Calculated properties

Crystal; Space group; System; experimental value; Functional; Result
MgTi2H6; P-3m1; -; -; GGA-PBE; calculated Eg 0.0 eV
Ta3WO6; P-1; -; -; r²SCAN; average volume per atom 13 Å3/atom
Ru2SnGe2; P-4c2; -; -; r²SCAN; formation energy per atom -0.2 eV per atom
TlBiO2; Pmma; -; -; r2SCAN+rVV10; average volume per atom 20 Å3/atom
TiV2Co3B3; Amm2; -; -; r²SCAN; average volume per atom 10 Å3/atom
NbVNi2B2; P2_1/m; -; -; HSE; calculated Eg 0.0 eV
Ce2Co5P3; P-4m2; -; -; r²SCAN; formation energy per atom -0.8 eV per atom
CaPt6C3; P-6m2; -; -; r²SCAN; calculated Eg 0.0 eV
Hg2NI; P6_3/mmc; -; -; r²SCAN; calculated Eg 0.8 eV
WOs; P-6m2; -; WOs (phase not stated): band gap 0 eV (a metal, no gap); GGA-PBE; calculated Eg 0.0 eV
HSi2O3Cl; Cm; -; -; optB86b-vdW; net magnetization 0.0 μB/atom
LaMnSiN; P4/nmm; -; -; r²SCAN; formation energy per atom -1.0 eV per atom
NdMn6GaSn5; P-6m2; -; -; r²SCAN; "mass density 7.47 g/cm3; energy relative to competing phases 33 meV atom⁻¹; Fermi-level density of states 0.59 per eV per atom"
YOs2; Fd-3m; -; -; GGA-PBE; "mass density 14.32 g/cm3; cohesive energy per atom 7.26 eV per atom; Fermi-level density of states 1.17 per eV per atom"
Li7Rh6In3; R-3m; -; -; r²SCAN; "mass density 7.31 g/cm3; cohesive energy per atom 3.49 eV per atom; Fermi-level density of states 0.38 per eV per atom"
Fe3PdB; Pm-3m; double counting: fixed, kelvin: 600; -; PBEsol+DMFT at 600 K with a fixed double counting; "minimum of the magnetic-ion character at the VBM and at the CBM (DMFT, 0 if gapless or if the gap is set by a wide band) 0.0 %; DMFT lasting moment m averaged over the Fe sites 1.9 Bohr magnetons"
Li2(OH)I; Pnma; -; -; HSE; calculated minimum vertical gap between the valence and conduction bands 5.57 eV
molysite (iron trichloride); R-3; -; formation enthalpy -95.46 kcal/mol (BiI3 type, 298 K); r2SCAN+rVV10; formation energy per atom -1.2 eV per atom
Fe2IrO6; Pnn2; -; -; r2SCAN+U; calculated Eg 0.2 eV
MgZr3I6; R-3; -; -; r2SCAN+D3; calculated Eg 0.2 eV
Rh3Pd3SbAs2; P-62m; -; -; r²SCAN; average volume per atom 16 Å3/atom
CoPtF6; R-3; -; -; HSE; "max. atomic moment 2.66 Bohr magnetons; spontaneous magnetization 0.34 T; energy advantage of parallel spin alignment over the best alternative arrangement 0.0 meV per magnetic atom"
Y2NCl3; P2_1/m; -; -; HSE; calculated Eg 4.2 eV
CaYMoO4; P4_122; -; -; r2SCAN+U; "max. atomic moment 1.78 Bohr magnetons; spontaneous magnetization 0.00 T; energy advantage of parallel spin alignment over the best alternative arrangement -37 meV per magnetic atom"
Cu(AsF6)F; Imma; -; -; a study of an altermagnet's splitting in HSE06 (with r2SCAN's k-mesh correction); mean altermagnetic spin-splitting energy calculated with the HSE06 hybrid functional 0.011 eV
Pb4HgS5; Amm2; -; -; r2SCAN+rVV10; "mass density 7.52 g/cm3; energy relative to competing phases 29 meV atom⁻¹; cohesive energy per atom 3.41 eV per atom"
KAlTe2; I4/mcm; -; -; r2SCAN+rVV10; average volume per atom 32 Å3/atom
MgZrCu2; Fm-3m; -; -; r²SCAN; "mass density 6.30 g/cm3; energy relative to competing phases -32 meV atom⁻¹; cohesive energy per atom 3.98 eV per atom; Fermi-level density of states 0.39 per eV per atom"
CsSrBr3; P4/mbm; -; -; HSE; calculated Eg 5.5 eV
YSb3Se6; R3m; -; -; r2SCAN+D4; formation energy per atom -0.7 eV per atom
KMn2O4; P-1; -; -; a Pourbaix diagram (r2SCAN+U, with tabulated energies of ions and oxides); "highest atomic fraction in aqueous or gaseous species (excluding O and H atoms) at pH 0 over the potential range 1.23 to 1.8 V 100 %; Pilling–Bedworth ratio for the O-containing solids formed at the material's least stable point from 1.23 to 1.8 V at pH 0 0.0; largest thermodynamic driving force for aqueous decomposition at pH 0 over the 1.23 to 1.8 V potential window 0.51 eV per atom"
Fe2AuF3; Imm2; -; -; r2SCAN+U; "max. AM spin splitting 0.07 eV; average altermagnetic spin splitting 0.024 eV; energy by which the lowest altermagnetic ordering is favored over its best non-AM competitor 6.2 meV per magnetic atom"